PET-OMAD-S (machine-learned potential) predicts that ordered Al0.25Sc0.5Ga0.25N (space group C2/m) (remark: without LO-TO splitting) has an ω_max(Γ) of 655 1/cm.
EAM (force field) predicts that PtCu2Co2 (space group R3m) (remark: without LO-TO splitting) has an ω_max(Γ) of 282 1/cm.
DFT (r2SCAN) gives ordered In0.4Al0.6P0.4As0.6 (space group R3m) (pressurized to 8 GPa) (remark: without LO-TO splitting) an ω_max(Γ) of 476 1/cm.
PET-OMat-S (machine-learned potential) gives La2RhCuSb4 (space group P-4m2) (remark: without LO-TO splitting) an ω_max(Γ) of 183 1/cm.
DFT (LDA) gives InAl2AsSb2 (space group Cm) (remark: without LO-TO splitting) an ω_max(Γ) of 344 1/cm.
DFT-PBEsol gives ScZrTaV (space group Pmm2) (remark: without LO-TO splitting) an ω_max(Γ) of 262 1/cm.
PET-OMat-S+D3(BJ) (machine-learned potential) predicts that ordered W0.25Mo0.75S1.25Se0.75 (space group Pm) (remark: without LO-TO splitting) has an ω_max(Γ) of 445 1/cm.
DFT-PBEsol gives Cd2ZnF6 (space group P-3m1) (remark: without LO-TO splitting) an ω_max(Γ) of 384 1/cm.
EAM (force field) gives Fe2CoPt (space group Pmmm) (remark: without LO-TO splitting) an ω_max(Γ) of 281 1/cm.
DFT (LDA) predicts that a sheet of InTe (remark: without LO-TO splitting) has an ω_max(Γ) of 212 1/cm.
MACE-MPA-0 (machine-learned potential) gives Sc3LaN (space group Pm-3m) (remark: without LO-TO splitting) an ω_max(Γ) of 190 1/cm.
PET-OMat-S (machine-learned potential) gives ordered Ge0.5Si0.5S2 (space group I-4) (remark: without LO-TO splitting) an ω_max(Γ) of 508 1/cm.
optB88-vdW gives B2 TiRh (space group Pm-3m) (remark: without LO-TO splitting) an ω_max(Γ) of 175 1/cm.
AM05 predicts that AlBN2 (space group P3m1) (remark: without LO-TO splitting) has an ω_max(Γ) of 1021 1/cm.
PET-OMat-S (machine-learned potential) gives magnesium stannide (space group Fm-3m) (lattice parameters set to Mg2Pb values) (remark: without LO-TO splitting) an ω_max(Γ) of 194 1/cm. As measured, unstrained Mg2Sn (antifluorite, Fm-3m) has a highest zone-centre phonon of 221 cm⁻¹ (ceramic, 300 K, Raman spectroscopy).
SevenNet-l3i5 (machine-learned potential) gives Mg4Cd3O7 (space group R-3m) (remark: without LO-TO splitting) an ω_max(Γ) of 577 1/cm.
PET-MAD-S 1.6 (machine-learned potential) gives scandium phosphide (space group Fm-3m) (lattice parameters set to ScAs values) (remark: without LO-TO splitting) an ω_max(Γ) of 239 1/cm.
PET-MAD-S 1.6 (machine-learned potential) predicts that SrMg2Tl (space group P4/mmm) (remark: doubtful: it relaxed to a cell whose proportions differ from the given one's by over 8%; without LO-TO splitting) has an ω_max(Γ) of 198 1/cm.
GFN1-xTB (tight binding) predicts that wurtzite indium arsenide (space group P63mc) (-3% equibiaxial strain in (0001), other strain components zero) (remark: without LO-TO splitting) has an ω_max(Γ) of 260 1/cm. When InAs (P63mc) is measured, the highest zone-centre phonon is 217.2 cm⁻¹ (nanostructure, 78 K, Raman scattering).
DFT-PBE predicts that strontium hydride (space group Fm-3m) (remark: without LO-TO splitting) has an ω_max(Γ) of 845 1/cm.
SevenNet-0 (machine-learned potential) gives Bi2RuAlO6 (space group P4/mmm) (remark: without LO-TO splitting) an ω_max(Γ) of 664 1/cm.
PET-OMat-S (machine-learned potential) predicts that LuScMn2O6 (space group P-3m1) (remark: without LO-TO splitting) has an ω_max(Γ) of 726 1/cm.
DFT-PBEsol predicts that RhCo (space group P-6m2) (+3% biaxial strain parallel to (0001)) (remark: without LO-TO splitting) has an ω_max(Γ) of 278 1/cm.
WC predicts that MgMn (space group Pm-3m) (remark: not the ground state; without LO-TO splitting) has an ω_max(Γ) of 293 1/cm.
EAM (force field) gives NiAg2 (space group Immm) (remark: without LO-TO splitting) an ω_max(Γ) of 187 1/cm.
DFT-PBEsol predicts that Sn2GeSi (space group P-4m2) (at 6 GPa) (remark: without LO-TO splitting) has an ω_max(Γ) of 370 1/cm.
PET-OMAD-S (machine-learned potential) predicts that ordered Cd0.2Mg0.8S (space group R3m) (remark: without LO-TO splitting) has an ω_max(Γ) of 395 1/cm.
DFT-PBE predicts that ordered Ba0.5Sr0.5PbO3 (space group P4/mmm) (remark: without LO-TO splitting) has an ω_max(Γ) of 600 1/cm.
DFT-PBEsol gives Sn2HfZrO6 (space group P4/mmm) (remark: without LO-TO splitting) an ω_max(Γ) of 776 1/cm.
rev-vdW-DF2 gives BN (space group Fmm2) (-3.6% biaxial strain in the (010) plane, other dimensions held) (remark: without LO-TO splitting) an ω_max(Γ) of 1552 1/cm. Experiment gives unstrained BN (hexagonal layered (h-BN), P63/mmc) a highest zone-centre phonon of 1365 cm⁻¹ (powder, Raman spectroscopy).
PET-OMat-S (machine-learned potential) predicts that AuIn4 (space group I4/mmm) (remark: doubtful: it relaxed to a cell whose proportions differ from the given one's by over 8%; without LO-TO splitting) has an ω_max(Γ) of 100 1/cm.
CHGNet 0.3.0 (machine-learned potential) gives rutile nickel fluoride (+3% equibiaxial strain in (001), other strain components zero) (remark: without LO-TO splitting) an ω_max(Γ) of 375 1/cm.